Computed values

When a sheet of MoS3 is calculated with PBE+U, the electron affinity is 5.5 eV.

When ordered Mg0.5Zn0.5O (space group P3m1) is calculated with PW91, the theoretical direct gap Eg,dir is 1.842 eV. Experimentally, Mg0.5Zn0.5O (alloy, P63mc) has a band gap of 4.5 eV (film).

When a sheet of SnMgO2 (-1.5% uniaxial strain along a shortest lattice vector) is calculated with GGA-PBE, the mean NN distance is 2.058 Å, the separation of the outermost nuclei along the surface normal is 1.483 Å, the shortest Sn–neighbor distance in the first coordination shell is 2.258 Å, the first-shell Sn bond distance (max.) is 2.260 Å and the lateral strain ε_lat (in-plane) is 1.032 %.

We ran GGA-PBE on In2Ga2SeTe3 (space group Fmm2) (+1.5% biaxial strain in the (100) plane) and found that its electron effective mass is 0.17 m0.